Computed values

ScCdInO₄ (R3m, #160), at 3 GPa
functional: PET-MAD-S 1.6 (machine-learned potential)
volume per atom: 13.4 Å³/atom

TiSnO4 (Cmmm)
functional: DFT (PBEsol)
remark: without LO-TO splitting
highest-frequency Γ mode without LO–TO splitting: 760 cm⁻¹

Ag₃Cu₃Sn₂ (Pm, #6), +3% biaxial strain in the (001) plane, other dimensions held
functional: revPBE
electronic density of states near the Fermi level (within about 0.2 eV): 0.309 states/eV per atom
mean in-plane stress (negative in compression): 4.599 GPa

LaBrCl₂ (Pm, #6)
functional: PBE+D3
volume per atom: 28.1 Å³/atom

indium(III) telluride, 2D slab, on the lattice of Sb2Te3
functional: SCAN
electron effective mass m*: 0.17 m_e

Ni₃Sn₂Bi₂ (Cm, #8)
functional: DFT (PBEsol)
formation energy per atom: -0.14 eV/atom

LiFeNO₄ (Pnma, #62)
functional: DFT (PBEsol)
remark: not the ground state
net magnetization: 0.57 μ_B/atom

MgH4O2Cl2 (C2/m), +1.12% shear strain between [001] and [010]
functional: DFT (PBE)
remark: without LO-TO splitting
highest-frequency Γ mode without LO–TO splitting: 3496 cm⁻¹

Sc₂AlN₃ (P3̄m1, #164)
functional: GLLB-SC
calculated smallest valence-to-conduction band gap at the same k-point: 3.174 eV

ordered Sn₀.₄Ge₀.₆ (R3̄m, #166), +1.6% biaxial strain in the (0001) plane
functional: PET-OMat-S (machine-learned potential)
strain-induced change in total energy: 5.037 meV/atom
mean in-plane stress (negative in compression): 1.675 GPa

MoS2, sheet
functional: DFT (PBE)
electron effective mass m*: 0.45 m_e

Ba₂AsVO₆ (Pm, #6), on the lattice of Ba2SbVO6
functional: DFT (PBEsol)
remark: doubtful: the k-mesh, or the interpolation on it, may be too coarse
net magnetization: 0.07 μ_B/atom

ordered In₀.₅Ga₀.₅Se, 2D slab, +1.2% biaxial strain in its plane
functional: DFT (PBEsol)
strain-induced change in total energy: 2.000 meV/atom
mean normal membrane stress (tension positive): 0.894 N/m

ordered Zr₀.₄Ti₀.₆N (C2/m, #12), at 4.5 GPa
functional: rVV10
calculated energy gap: 0.00 eV

LiGaAsCl (I2₁2₁2₁, #24), -2% biaxial strain in the (010) plane
functional: PET-MAD-S 1.6+D3(BJ) (machine-learned potential)
volume per atom: 21.6 Å³/atom

MnPtNi₂ (Cmmm, #65)
functional: DFT (PBEsol)
remark: not the ground state
formation energy per atom: -0.10 eV/atom

KSr₂AsI₂ (P6̄m2, #187)
functional: GW (G₀W₀@PBE)
calculated energy gap: 1.81 eV

Y₂TaNbO₈ (Immm, #71)
functional: r2SCAN+rVV10
remark: doubtful: it includes the strain energy of another functional's geometry
formation energy per atom: -3.39 eV/atom

boehmite (HAlO₂) (Cmc2₁, #36), -0.8% biaxial strain in the (010) plane
functional: mBJ
calculated energy gap: 7.75 eV

HfZr2Ni3 (Amm2), +1.2% uniaxial strain along [100]
functional: DFT (PBE)
electronic density of states near the Fermi level (within about 0.4 eV): 0.792 states/eV per atom
strain-induced change in total energy: 0.841 meV/atom
uniaxial stress (+ tensile, − compressive): 1.327 GPa

ordered RuGe₀.₂Si₀.₈ (R3̄m, #166), +1.2% shear strain between [1-100] and [11-20]
functional: DFT (PBEsol)
electronic density of states near the Fermi level (within about 0.2 eV): 0.145 states/eV per atom
strain-induced change in total energy: 0.631 meV/atom
τ_shear: 1.345 GPa

Hf2Sn2TeS3Se4, sheet
functional: DFT (PBE)
unit-cell edge length a: 7.516 Å
lattice constant b: 13.64 Å
average nearest-neighbour interatomic distance: 2.590 Å
thickness d from the bottommost to the topmost atom: 3.370 Å

YSc₂In₂N₅ (R3m, #160), +1.6% biaxial strain in the (0001) plane
functional: DFT-LDA
unit-cell edge length a: 3.309 Å
c-axis lattice parameter: 39.03 Å
D_calc: 6.440 g/cm³
average nearest-neighbour interatomic distance: 2.293 Å
shortest In nearest-neighbour distance: 2.312 Å
d_max from In to its first coordination shell: 2.337 Å

SnPtSe2S2, sheet
functional: HSE06@PBE
calculated smallest valence-to-conduction band gap at the same k-point: 1.863 eV

TiMoN₂ (P6̄, #174), +2% uniaxial strain along [11-20]
functional: DFT (PBE)
strain-induced change in total energy: 4.268 meV/atom
uniaxial stress (+ tensile, − compressive): 6.790 GPa

ZrSnSSe₃ (P3m1, #156)
functional: r2SCAN+D3(BJ)
electron effective mass m*: 0.44 m_e

ZrWMo₄N₆ (P3m1, #156), +2.4% uniaxial strain along [1-100], other dimensions held
functional: DFT (PBEsol)
calculated energy gap: 0.00 eV

ordered Pd₂Ge₀.₅Si₀.₅ (P6̄, #174), -2.25% biaxial strain in the (0001) plane
functional: r2SCAN meta-GGA
unit-cell edge length a: 6.439 Å
c-axis lattice parameter: 7.242 Å
D_calc: 10.08 g/cm³
average nearest-neighbour interatomic distance: 2.462 Å
shortest Ge nearest-neighbour distance: 2.415 Å
d_max from Ge to its first coordination shell: 2.752 Å

ZrVSi2 (Pmc21), on the lattice of ZrTiSi2
functional: DFT (PBE)
electronic density of states near the Fermi level (within about 0.2 eV): 0.727 states/eV per atom

InS (P63/mmc)
functional: PBE+D3(BJ)
remark: without LO-TO splitting
highest-frequency Γ mode without LO–TO splitting: 289 cm⁻¹
measured: InS (Pnnm): highest zone-centre phonon 317.6 cm⁻¹ (single crystal, 300 K, Raman scattering)

CaInNH2 (P-6m2)
functional: HSE06 hybrid DFT
calculated energy gap: 1.54 eV

In₃PAsSb (Cm, #8), +3% uniaxial strain along [100], other dimensions held
functional: r2SCAN meta-GGA
strain-induced change in total energy: 8.091 meV/atom
uniaxial stress (+ tensile, − compressive): 2.889 GPa